| crystal | symmetry | system | functional | remark | result | experimental value |
|---|---|---|---|---|---|---|
| CrF6InSn | P3 | - | DFT-LDA | - | formation energy -2.4 eV per atom | - |
| GdOSe2Te | P4/nmm | +1.2% [100]/[001] shear strain | DFT (PBEsol) | - | mean distance to the nearest neighbour 2.517 Å; shortest distance from O to its first shell of neighbours 2.295 Å; longest distance from O to its first shell of neighbours 2.297 Å | - |
| LaNaO4Zr | P4/nmm | - | HSE06 hybrid DFT | - | calculated band gap 4.9 eV | - |
| ScAlN2 | Pmmn | - | HSE06 hybrid DFT | - | calculated band gap 2.0 eV | - |
| Ti | P6/mmm | -2.4% uniaxial strain along [1-100] | rSCAN | doubtful: the average over energy may be far from the value at the Fermi level itself, and can even change the other way | density of states within about 0.2 eV of the Fermi level 0.833 states/eV per atom | - |
| ordered Ta0.5Nb0.5PtPd4 | C2/m | - | r2SCAN meta-GGA | without LO-TO splitting | highest zone-center phonon frequency 213 cm⁻¹ | - |
| D03 AlCu3 | - | +0.75% [111] uniaxial strain | HSE06 hybrid DFT | - | lowest optical phonon at the zone centre (negative if imaginary) 148.5 cm⁻¹ | - |
| Cs2GeCl5I | I4mm | - | PET-MAD-S 1.6+D3(BJ) (machine-learned potential) | - | volume 32 Å³ per atom | - |
| BaGaPRh2 | Fmm2 | - | r²SCAN+D3(BJ)-ATM+SOC | - | density of states within about 0.4 eV of the Fermi level 0.271 states/eV per atom | - |
| Fe4HfRu | F-43m | - | MACE-MPA-0 (machine-learned potential) | - | shear modulus (Hill average) 77.22 GPa; Young's modulus (Hill average) 200.6 GPa; elastic constant C11 261.6 GPa; elastic constant C12 118.3 GPa; elastic constant C44 81.16 GPa; Poisson's ratio (Hill average) 0.299 | - |
| ordered Sn0.25Si0.75 | P-4m2 | -3% [100] uniaxial strain | DFT (PBEsol) | - | energy relative to the unstrained cell 8.516 meV/atom; uniaxial stress, positive in tension -3.665 GPa | - |
| BaS3 | P-421m | (001) in-plane biaxial strain of +1.5% | HSE06 hybrid DFT | - | volume 26 Å³ per atom | unstrained BaS3 (P21212): volume 24.16 Å³/atom (diffraction) |